Calculated properties

With r²SCAN, we obtain for copper aluminum telluride (space group Pmc2_1) a mean atomic volume of 27 Å³ per atom.
Calculations on ScGeTe (space group I4/mmm) with r2SCAN+rVV10 yield a mean atomic volume of 22 Å³ per atom.
With HSE06+D3, we obtain for HgAl2Te4 (space group I-42m) a mean atomic volume of 30 Å³ per atom.
Calculations on Y2Al5C5 (space group P-6m2) with r²SCAN yield a mean atomic volume of 13 Å³ per atom.
With r2SCAN+rVV10, we obtain for Heusler LiNi2Sn a mean atomic volume of 13 Å³ per atom. In experiments on LiNi2Sn (Fm-3m), the volume is 13.25 Å³/atom (diffraction).
With r²SCAN, we obtain for CaAl6 (space group P4_2/mnm) a mean atomic volume of 19 Å³ per atom.
With r²SCAN, we obtain for La3Ni4Si4 (space group I4mm) a mean atomic volume of 18 Å³ per atom.
With r2SCAN+rVV10, we obtain for Ba2ZnPN (space group C2/m) a mean atomic volume of 26 Å³ per atom.